- Sr3AuN [No. 221]: r2SCAN+rVV10 E_f -0.65 eV/atom
- YSc4Cu5 [No. 123]: r2SCAN E_f -0.25 eV/atom
- Ca3Mg2Ag7 [No. 166]: r2SCAN E_f -0.23 eV/atom
- Ba3CaPb2 [Ibam]: r2SCAN E_f -0.71 eV/atom
- Sc3Te2Se2 [C2/m]: r2SCAN+rVV10 E_f -1.70 eV/atom
- RbBaSiO3(OH) [No. 4]: r2SCAN E_f -2.55 eV/atom
- LiEuP3O9 [No. 2]: r2SCAN E_f -2.61 eV/atom
- Ni6ZnP3 [No. 36]: r2SCAN E_f -0.42 eV/atom
- Rb2VSe5 [No. 5]: r2SCAN+rVV10 E_f -0.91 eV/atom
- CaZn2Ga6 [P4/mmm]: r2SCAN E_f -0.09 eV/atom
- TlAg2SnBr8 [No. 2]: r2SCAN+rVV10 E_f -0.60 eV/atom
- LaCuF6 [No. 148]: r2SCAN E_f -3.01 eV/atom
- HfCuAl [No. 38]: r2SCAN E_f -0.38 eV/atom
- ScHfPdAu [F-43m]: r2SCAN E_f -0.68 eV/atom
- Cs2SiSeS2 [No. 12]: r2SCAN+rVV10 E_f -1.30 eV/atom
- HoPtSn [No. 189]: r2SCAN E_f -1.20 eV/atom
- Nb2Ge [No. 139]: r2SCAN E_f -0.43 eV/atom
- RbBaRhF6 [No. 216]: r2SCAN E_f -2.94 eV/atom
- HfTa2Sn [P21/m]: r2SCAN E_f -0.18 eV/atom
- C8H2Cu2N12O [No. 15]: r2SCAN+rVV10 E_f 0.23 eV/atom
- Ag2Ni2TeO6 [No. 12]: r2SCAN+U E_f -0.97 eV/atom
- V3Rh3Pt2 [No. 71]: r2SCAN E_f -0.47 eV/atom
- NiPdTaTe3 [No. 11]: r2SCAN+rVV10 E_f -0.42 eV/atom
- ZrTe2 [No. 12]: r2SCAN+rVV10 E_f -0.98 eV/atom [experiment: ZrTe2 (P-3m1): formation enthalpy -294.1 kJ/mol (powder, 298.15 K, fluorine combustion calorimetry)]